Computed values

K3Cu3P2 in No. 166, at 4 GPa
functional: WC
mean atomic volume: 20.2 Å3/atom
expt.: K3Cu3P2 (R-3m) at ambient pressure: volume = 23.53 Å³/atom (diffraction)

CaAg5Si in No. 123, on the lattice of CaPd5Si
functional: GGA-PBEsol
ab-plane electron-phonon resistivity at room temperature: 8.659 micro-ohm cm
phonon-limited resistivity along the c axis at room temperature: 10.53 micro-ohm cm
EPC constant λ: 0.303
electronic MFP λe (T = 300 K): 12.47 nm

Ag2La2ON3 in No. 6
functional: HSE
remark: without LO-TO splitting
highest optical phonon frequency at Γ: 547 cm-1

Rh5Zn in No. 65
functional: PET-OMAD-S (machine-learned potential)
E_f: -0.08 eV per atom

Hf5ZrGa2N2 in No. 38, on the lattice of ZrV5Ga2N2
functional: GGA-PBEsol
frequency of the lowest Γ-point optical mode (negative values denote imaginary frequencies): 98.84 cm-1

InAl5AsSb5 in P3m1, at 1.5 GPa
functional: HSE
calculated band gap: 1.26 eV

NbMo2CrO6 in No. 146, on the lattice of VMo2CrO6
functional: MS1
calculated band gap: 0.00 eV

CsZnP in P63/mmc
functional: PET-OMat-S (machine-learned potential)
elastic constant C44: 11.80 GPa
isotropic Poisson ratio (VRH): 0.226
longitudinal wave speed cL in a polycrystal: 3.716 km/s
isotropic aggregate VS: 2.211 km/s
Debye temperature (elastic): 236.7 K

Cd2MnS3 in No. 186, +2% biaxial strain in the (11-20) plane
functional: HSE
remark: not the ground state
largest local magnetic moment (spin contribution): 4.549 μB
energy relative to the unstrained structure: 5.185 meV per atom
mean in-plane stress (negative in compression): 1.715 GPa

MgZnGa6 in No. 123
functional: vdW-DF3-opt1
remark: doubtful: it includes the strain energy of another functional's geometry
E_f: -0.02 eV per atom

GaNbO4 in No. 12
functional: r²SCAN
ε(0): 15.1

beta-Ga2O3 in C2/m, +3% biaxial strain in the (010) plane
functional: HSE
calculated Eg^dir: 3.788 eV
expt.: unstrained Ga2O3 (β, C2/m): smallest direct gap = 4.9 eV (ARPES)